## MgTiRu₂ in P4/mmm, no. 123
PET-OMat-S (machine-learned potential) results
VRH shear modulus G: 70.44 GPa
isotropic Young's modulus in the Voigt–Reuss–Hill (VRH) scheme: 181.6 GPa
C11: 266.2 GPa
C12: 97.36 GPa
C13: 97.58 GPa
C33: 190.9 GPa

## NbRuRhAl in I4̄m2, no. 119
SevenNet-l3i5 (machine-learned potential) results
VRH shear modulus G: 49.29 GPa
isotropic Young's modulus in the Voigt–Reuss–Hill (VRH) scheme: 137.8 GPa
C11: 300.7 GPa
C12: 147.0 GPa
C13: 218.2 GPa
C33: 254.1 GPa

## SrLiBi in P6̄m2, no. 187
DFT (PBEsol) results
VRH shear modulus G: 21.30 GPa
isotropic Young's modulus in the Voigt–Reuss–Hill (VRH) scheme: 51.83 GPa
C11: 71.19 GPa
C12: 17.30 GPa
C13: 8.64 GPa

## ZrWGe in P6̄2m, no. 189
PET-OMAD-S (machine-learned potential) results
VRH shear modulus G: 88.30 GPa
isotropic Young's modulus in the Voigt–Reuss–Hill (VRH) scheme: 227.8 GPa
C11: 299.0 GPa
C12: 127.3 GPa
C13: 134.5 GPa
C33: 242.7 GPa

## CuY₂ScN in P4/mmm, no. 123
PET-OMAD-S (machine-learned potential) results
VRH shear modulus G: 55.69 GPa
isotropic Young's modulus in the Voigt–Reuss–Hill (VRH) scheme: 138.6 GPa
C11: 158.7 GPa
C12: 45.77 GPa
C13: 51.34 GPa
C33: 205.9 GPa

## MgHg₄Se₃Te₂ in R3m, no. 160
DFT (PBEsol) results
VRH shear modulus G: 13.25 GPa
isotropic Young's modulus in the Voigt–Reuss–Hill (VRH) scheme: 36.20 GPa
C11: 69.11 GPa
C12: 37.88 GPa
C13: 30.70 GPa
C33: 69.43 GPa

## CaGaAlSe2S2 in P21
PET-OMat-S (machine-learned potential) results
VRH shear modulus G: 11.37 GPa
isotropic Young's modulus in the Voigt–Reuss–Hill (VRH) scheme: 31.59 GPa
frequency of the highest optical mode at Γ in the computed cell: 428.5 1/cm
E_mix (ref. CaGaAlS₄ and CaGaAlSe₄, both Cmcm): 6.044 meV/atom
Poisson's ratio (Voigt–Reuss–Hill average): 0.389
longitudinal wave velocity of the polycrystalline aggregate: 4.301 km/s

## Al₃Co₂ in P3̄m1, no. 164
PET-OMat-S (machine-learned potential) results
VRH shear modulus G: 74.89 GPa
isotropic Young's modulus in the Voigt–Reuss–Hill (VRH) scheme: 189.9 GPa
C11: 232.5 GPa
C12: 94.41 GPa
C13: 74.96 GPa
C33: 272.3 GPa

## CdHgZn₂S₄ in I4̄2m, no. 121
PET-OMat-S (machine-learned potential) results
VRH shear modulus G: 24.14 GPa
isotropic Young's modulus in the Voigt–Reuss–Hill (VRH) scheme: 63.76 GPa
C11: 77.67 GPa
C12: 48.75 GPa
C13: 49.67 GPa
C33: 81.21 GPa

## Y₂Sc₂CSb₂ in I4/mmm, no. 139
PET-OMAD-S (machine-learned potential) results
VRH shear modulus G: 43.59 GPa
isotropic Young's modulus in the Voigt–Reuss–Hill (VRH) scheme: 109.9 GPa
C11: 156.8 GPa
C12: 40.98 GPa
C13: 31.55 GPa
C33: 165.9 GPa

## zinc-blende GaN, under 12 GPa
r2SCAN meta-GGA results
remark: doubtful: the result may have an error that comes from the set-up or the analysis
VRH shear modulus G: 111.6 GPa
isotropic Young's modulus in the Voigt–Reuss–Hill (VRH) scheme: 289.8 GPa
C11: 324.6 GPa
C12: 197.1 GPa
C44: 162.3 GPa
lab value: GaN (F-43m): Young's modulus 293 GPa (film, Berkovich nanoindentation), C12 149 GPa (film, 515 nm, 295 K, surface Brillouin scattering), C44 157.7 GPa (film, 515 nm, 295 K, surface Brillouin scattering); GaN (F-43m) at ambient pressure: C11 285 GPa (4.7 K, picosecond acoustics); GaN (P63mc) at ambient pressure: shear modulus 123 GPa (isotropic average of measured elastic constants)

## Hf₄GaGeC₂ in P6̄m2, no. 187
PET-OMat-S (machine-learned potential) results
VRH shear modulus G: 90.79 GPa
isotropic Young's modulus in the Voigt–Reuss–Hill (VRH) scheme: 223.6 GPa
C11: 264.6 GPa
C12: 87.92 GPa
C13: 83.89 GPa
C33: 213.4 GPa

## LiCuSc₂S₄ in I4̄2m, no. 121
DFT (PBEsol) results
VRH shear modulus G: 11.66 GPa
isotropic Young's modulus in the Voigt–Reuss–Hill (VRH) scheme: 32.70 GPa
C11: 69.56 GPa
C12: 55.27 GPa
C13: 49.63 GPa

## ZnLaPt₂Al₂ in P3̄m1, no. 164
SevenNet-l3i5 (machine-learned potential) results
VRH shear modulus G: 17.40 GPa
isotropic Young's modulus in the Voigt–Reuss–Hill (VRH) scheme: 49.50 GPa
C11: 157.3 GPa
C12: 117.1 GPa
C13: 78.74 GPa
C33: 120.0 GPa

## Cr₂CSn in P6₃/mmc, no. 194
HSE06 hybrid DFT results
remark: doubtful
VRH shear modulus G: 74.60 GPa
isotropic Young's modulus in the Voigt–Reuss–Hill (VRH) scheme: 185.2 GPa
C11: 240.0 GPa
C12: 85.48 GPa
C13: 57.14 GPa
C33: 203.7 GPa

## PbSn₂Se₃ in P3̄m1, no. 164
PET-OMAD-S (machine-learned potential) results
VRH shear modulus G: 22.38 GPa
isotropic Young's modulus in the Voigt–Reuss–Hill (VRH) scheme: 58.12 GPa
C11: 77.77 GPa
C12: 25.19 GPa
C13: 41.25 GPa
C33: 61.76 GPa

## Ti₆AlSn in P4/mmm, no. 123
PET-OMAD-S (machine-learned potential) results
VRH shear modulus G: 35.89 GPa
isotropic Young's modulus in the Voigt–Reuss–Hill (VRH) scheme: 96.76 GPa
C11: 125.3 GPa
C12: 96.76 GPa
C13: 94.96 GPa
C33: 129.8 GPa

## MgY₃O in Pm3̄m, no. 221
MACE-MPA-0 (machine-learned potential) results
VRH shear modulus G: 41.85 GPa
isotropic Young's modulus in the Voigt–Reuss–Hill (VRH) scheme: 105.3 GPa
C11: 112.3 GPa
C12: 52.97 GPa
C44: 52.69 GPa
Poisson's ratio (Voigt–Reuss–Hill average): 0.259

## MgHf2Pt2 in Immm
PET-OMat-S (machine-learned potential) results
VRH shear modulus G: 39.13 GPa
isotropic Young's modulus in the Voigt–Reuss–Hill (VRH) scheme: 107.8 GPa
Poisson's ratio (Voigt–Reuss–Hill average): 0.377
longitudinal wave velocity of the polycrystalline aggregate: 3.824 km/s
polycrystalline transverse sound velocity: 1.698 km/s
Debye characteristic temperature from elastic data: 214.3 K

## Ta₂W₂Mo in C2/m, no. 12
PET-MAD-S 1.6 (machine-learned potential) results
VRH shear modulus G: 84.88 GPa
isotropic Young's modulus in the Voigt–Reuss–Hill (VRH) scheme: 221.7 GPa
Poisson's ratio (Voigt–Reuss–Hill average): 0.306
longitudinal wave velocity of the polycrystalline aggregate: 4.291 km/s
polycrystalline transverse sound velocity: 2.268 km/s
Debye characteristic temperature from elastic data: 295.8 K

## HfZr₂Rh₆Ga₃ in Immm, no. 71
PET-MAD-S 1.6 (machine-learned potential) results
VRH shear modulus G: 64.31 GPa
isotropic Young's modulus in the Voigt–Reuss–Hill (VRH) scheme: 172.5 GPa
frequency of the highest optical mode at Γ in the computed cell: 221.3 1/cm
E_mix (ref. HfRh₂Ga and ZrRh₂Ga, both I4/mmm): -2.678 meV/atom
Poisson's ratio (Voigt–Reuss–Hill average): 0.342
longitudinal wave velocity of the polycrystalline aggregate: 5.029 km/s

## Rb3LuBr4Cl2 in P-1
PET-OMat-S+D3(BJ) (machine-learned potential) results
VRH shear modulus G: 5.65 GPa
isotropic Young's modulus in the Voigt–Reuss–Hill (VRH) scheme: 14.89 GPa
frequency of the highest optical mode at Γ in the computed cell: 252.5 1/cm
E_mix (ref. Rb₃LuCl₆ and Rb₃LuBr₆, both R3̄): -9.157 meV/atom
Poisson's ratio (Voigt–Reuss–Hill average): 0.319
longitudinal wave velocity of the polycrystalline aggregate: 2.389 km/s

## CaGa₂As₂ in R3̄m, no. 166
r2SCAN meta-GGA results
VRH shear modulus G: 42.91 GPa
isotropic Young's modulus in the Voigt–Reuss–Hill (VRH) scheme: 104.8 GPa
C11: 129.7 GPa
C12: 28.19 GPa
C13: 33.23 GPa

## YAgTe2 in P-3m1
DFT (PBEsol) results
VRH shear modulus G: 22.84 GPa
isotropic Young's modulus in the Voigt–Reuss–Hill (VRH) scheme: 60.58 GPa
C11: 86.33 GPa
C12: 41.13 GPa
C13: 42.60 GPa